Simulation summary

rVV10 run on triuranium silicide (I4/mcm, #140) finished: lattice parameter a = 6.111 angstrom, c = 8.701 angstrom; vs measured: a = 6.029, c = 8.687 Å (D0c type)
PBE run on green phase BaDy2CuO5 finished: lattice parameter a = 12.233 angstrom, unit-cell parameter b = 5.696 angstrom, c = 7.236 angstrom; vs measured: a = 12.248, b = 5.66, c = 7.173 Å (diffraction, on the paper's own axes)
LAK run on BiSeI (Pnma) finished: lattice parameter a = 9.202 angstrom, unit-cell parameter b = 4.362 angstrom, c = 11.132 angstrom; vs measured: a = 8.707, b = 4.22, c = 10.584 Å (on the paper's own axes)
vdW-DF3-opt2 run on Na2Be4(B2O5)(BO3)2 (P1, #1) finished: lattice parameter a = 8.876 angstrom, unit-cell parameter b = 12.718 angstrom, c = 15.285 angstrom, α = 89.99 °, angle between the a and c axes = 89.99 °, interaxial angle gamma = 69.46 °
PBEsol run on rhenium(III) chloride (R-3m, #166) (remark: it relaxed far from the starting structure) finished: lattice parameter a = 10.125 angstrom, c = 23.287 angstrom; vs measured: a = 10.33, c = 20.36 Å (diffraction)
r²SCAN+D4 run on cubic cesium lead trichloride finished: lattice parameter a = 5.654 angstrom; vs measured: a = 5.599 Å (cubic perovskite, above 47 C)
r2SCAN run on eitelite Na2Mg(CO3)2 finished: lattice parameter a = 4.919 angstrom, c = 16.216 angstrom; vs measured: a = 4.96, c = 16.53 Å
LDA run on SmPd2Al3 (P6/mmm, #191) finished: lattice parameter a = 5.334 angstrom, c = 4.150 angstrom; vs measured: a = 5.413, c = 4.2 Å (diffraction)
BEEF-vdW run on Ni2Si (Pnma) finished: lattice parameter a = 5.036 angstrom, unit-cell parameter b = 3.746 angstrom, c = 7.097 angstrom; vs measured: a = 5.001, b = 3.727, c = 7.054 Å (powder, Guinier X-ray diffraction, on the paper's own axes)
HSEsol run on huntite-type gadolinium ferroborate finished: lattice parameter a = 9.500 angstrom, c = 7.515 angstrom; vs measured: a = 9.52, c = 7.544 Å (trigonal huntite type, single crystal, 293 K, hexagonal setting, single-crystal X-ray diffraction)
PBE0 run on PbFCl-type strontium fluoride chloride finished: lattice parameter a = 4.136 angstrom, c = 7.001 angstrom; vs measured: a = 4.126, c = 6.958 Å
PBE+U run on LaNiO2 (P4/mmm) finished: lattice parameter a = 4.056 angstrom, c = 3.320 angstrom; vs measured: a = 3.958, c = 3.363 Å (infinite-layer tetragonal, 300 K, powder XRD)
OFR2 run on D023 hafnium trialuminide (I4/mmm, #139) finished: lattice parameter a = 3.966 angstrom, c = 17.016 angstrom; vs measured: a = 3.99, c = 17.15 Å (X-ray diffraction)
BEEF-vdW run on Sc5Sn3 (P6_3/mcm, #193) finished: lattice parameter a = 8.468 angstrom, c = 6.091 angstrom; vs measured: a = 8.35, c = 6.055 Å (diffraction)
optB88-vdW run on CeRhIn5 (P4/mmm, #123) finished: lattice parameter a = 4.705 angstrom, c = 7.574 angstrom; vs measured: a = 4.653, c = 7.538 Å (tetragonal HoCoGa5 type, single crystal, powder x-ray diffraction)
PBE run on MgCu2-type lanthanum dialuminide finished: lattice parameter a = 8.149 angstrom; vs measured: a = 8.18 Å (C15 (Cu2Mg type), diffraction)
rVV10 run on C14 GdRu2 finished: lattice parameter a = 5.315 angstrom, c = 9.070 angstrom; vs measured: a = 5.276, c = 8.904 Å (MgZn2 type (C14))
HSE06+D3 run on tetraberyllium boride (P4/nmm, #129) finished: lattice parameter a = 3.286 angstrom, c = 6.892 angstrom; vs measured: a = 3.38, c = 7.06 Å (295 K)
r²SCAN0 run on BaV6O11 (P63/mmc) finished: lattice parameter a = 5.822 angstrom, c = 13.241 angstrom
vdW-DF3-opt2 run on chalcopyrite lithium gallium ditelluride finished: lattice parameter a = 6.335 angstrom, c = 11.879 angstrom; vs measured: a = 6.338, c = 11.701 Å (chalcopyrite, 300 K, powder XRD)
AM05 run on wurtz-kesterite Li2ZnSnSe4 finished: lattice parameter a = 6.727 angstrom, unit-cell parameter b = 7.062 angstrom, c = 10.747 angstrom, angle between the a and c axes = 128.71 °; vs measured: a = 6.685, b = 7.03 Å (single crystal, 296 K, single-crystal X-ray diffraction, on the paper's own axes)
revTPSS run on Mn3Si (Fm-3m) finished: lattice parameter a = 5.590 angstrom; vs measured: a = 5.722 Å (cubic DO3 (ordered Fe3Al type), powder X-ray diffraction)
optB88-vdW run on dicopper antimonide (P4/nmm, #129) finished: lattice parameter a = 4.042 angstrom, c = 6.163 angstrom; vs measured: a = 3.99, c = 6.09 Å (Cu2Sb type)
r2SCAN run on antimonselite (antimony(III) selenide) finished: lattice parameter a = 12.448 angstrom, unit-cell parameter b = 4.001 angstrom, c = 11.766 angstrom; vs measured: a = 11.788, b = 3.979, c = 11.635 Å (300 K, powder XRD, on the paper's own axes)